Ba2CaWO6 [Fm-3m], (110) surface, 8.9 Å film by HSE06 hybrid DFT -> calculated E$_{g}$ 3.75 eV [lab value: bulk Ba2CaWO6 (I4/m): optical gap 3.6 eV (at room temperature, from the onset of optical absorption)]